DFT results

| compound | space group | case | measured | method | remark | result |
|---|---|---|---|---|---|---|
| Th4AsP3 | Im-3m | Si substituting for As, 1 in 4 | - | r2SCAN+SOC | doubtful: it includes the strain energy of another functional's geometry | ΔE_sub 1.79 eV |
| HfSiTa | No. 62 | - | - | SCAN | - | near-Fermi-level density of states (DOS, window half-width ≈ 0.4 eV) 0.465 states/eV per atom |
| A15 niobium-tin | No. 223 | neutral tin vacancy defect (Vac_Sn), 32-atom cell | - | LAK | doubtful: the average over energy may be far from the value at the Fermi level itself, and can even change the other way | near-Fermi-level density of states (DOS, window half-width ≈ 0.4 eV) 1.077 states/eV per atom |
| MoN3W2 | No. 156 | - | - | DFT-PBE | - | bulk modulus B_0 284 GPa |
| (10-10) 4H-silicon carbide surface | - | 8.0 Å film, hydrogen-capped | bulk SiC (4H, P63mc): band gap = 3.26 eV (below 5 K) | HSEsol | - | calculated E_g 3.67 eV |
| O4TaV | No. 31 | - | - | DFT-PBE | - | near-Fermi-level density of states (DOS, window half-width ≈ 0.4 eV) 0.382 states/eV per atom; spin polarization near the Fermi level 73.37 %; maximum local spin moment 1.831 Bohr magnetons |
| SSeTe2Zn4 | No. 111 | - | - | MACE-MPA-0 (machine-learned potential) | - | ΔE_f -0.59 eV per atom |
| LaO6Sc2Y | No. 8 | - | - | SevenNet-l3i5 (machine-learned potential) | without LO-TO splitting | highest Γ-point phonon frequency 636 1/cm |
| niobium dioxide | No. 194 | 2D sheet, 1 layer | - | DFT-r2SCAN | doubtful: it includes the strain energy of another functional's geometry | ΔE_f -2.40 eV per atom |
| WMo3N2 | Pmm2 | neutral C interstitial, 24-atom cell | - | DFT-r2SCAN | - | near-Fermi-level density of states (DOS, window half-width ≈ 0.4 eV) 0.501 states/eV per atom |
| CdPbSeTe | No. 160 | - | - | DFT-PBEsol | - | lattice parameter a 4.273 angstrom; c 20.81 angstrom; crystallographic density D_x 7.966 g/cm3; avg. NN distance r_NN 2.940 angstrom; shortest interatomic distance 2.854 angstrom |
| (110) O4SiSn surface | No. 141 | 7.0 Å film | - | HSE06@PBE | - | E_vac − E_CBM 5.90 eV |
| CsCl-type cesium bromide | - | - | - | AM05 | - | V/N 40.0 A^3/atom |
| LaRu4P12 | Im-3 | Ir substituting for Ru, 1 in 8 | - | DFT-r2SCAN | - | lattice parameter a 8.083 angstrom; average of the 6 shortest interatomic distances from the doping site 2.384 angstrom; ΔV/V (per-atom volumes) 0.126 % |
| hexagonal close-packed technetium | - | - | band gap = 0 eV (a metal, no gap) | vdW-DF | - | calculated E_g 0.00 eV |
| (010) AsPTa2 surface | No. 44 | 8.4 Å film | - | DFT-r2SCAN | - | near-Fermi-level density of states (DOS, window half-width ≈ 0.2 eV) 0.565 states/eV per atom |
| Co2PtNiAl4 | P4/mmm | (110) surface, 4.0 Å film | - | DFT-PBEsol | - | E_surf 2.13 J m⁻² |
| Hg2O4Si | No. 70 | 2D sheet, 2 layers | - | PBE+D3(BJ) | - | avg. NN distance r_NN 1.753 angstrom; out-of-plane distance between the outermost atoms 5.011 angstrom; mean interlayer spacing ⟨d⟩ 3.109 angstrom |
| sinoite (disilicon dinitride oxide) | - | (110) facet, 4.7 Å film | - | PBE0 | - | ionization potential (IP) 8.06 eV |
| C3Ge2Si4Sn | No. 8 | - | - | PET-OMAD-S (machine-learned potential) | - | V/N 15.1 A^3/atom |
| AlGaInN3 | No. 156 | neutral gallium vacancy defect (Vac_Ga) (site 1 of 2), 36-atom cell, from the pure elements | - | DFT-PBEsol | - | formation energy E_f 7.36 eV |
| MoNbS2Se2 | - | 2D sheet | - | PBE+SOC | doubtful | near-Fermi-level density of states (DOS, window half-width ≈ 0.4 eV) 0.500 states/eV per atom |
| (110) TaV4 surface | No. 12 | 4.1 Å film | - | DFT-PBEsol | - | work function Φ 4.32 eV |
| CuP3Si2 | No. 156 | germanium replacing phosphorus (Ge_P) (next to 4 Si), 1 in 12 | - | DFT-PBE | - | near-Fermi-level density of states (DOS, window half-width ≈ 0.4 eV) 0.328 states/eV per atom |
| (001) GeNi2Si surface | No. 4 | 13.8 Å film | - | DFT-PBE | doubtful: it includes the strain energy of another functional's geometry | E_surf 0.60 J m⁻² |
| CaH2O2 | - | neutral oxygen vacancy defect (Vac_O) in a sheet, 35-atom cell | - | HSE06@PBE | - | calculated width of the largest electronic gap close to E_F 4.231 eV; calculated energy gap between occupied and unoccupied states 4.231 eV |
| HfO8Si2Zr | No. 82 | gallium replacing silicon (Ga_Si) (site 1 of 2), 1 in 4 | - | PET-OMat-S+D3(BJ) (machine-learned potential) | - | ΔE_sub 4.66 eV |
| (11-20) Pb2SSe surface | No. 166 | 4.2 Å film | - | DFT-r2SCAN | - | E_vac − E_CBM 3.03 eV |
| (100) C2Ge3Si5 surface | No. 119 | 3.6 Å film | - | DFT-r2SCAN | - | ionization potential (IP) 4.53 eV |
| L10 CuNi | - | - | - | DFT-PBEsol | doubtful | near-Fermi-level density of states (DOS, window half-width ≈ 0.2 eV) 1.154 states/eV per atom |
| (100) LaMnSi surface | No. 129 | 8.0 Å film | - | AM05 | - | near-Fermi-level density of states (DOS, window half-width ≈ 0.2 eV) 0.979 states/eV per atom; spin polarization near the Fermi level 3.92 %; maximum local spin moment 1.234 Bohr magnetons |
| (110) vacancy-ordered double perovskite cesium hexabromoplatinate surface | No. 225 | 7.5 Å film | - | HSE06@PBE | - | E_vac − E_CBM 4.48 eV |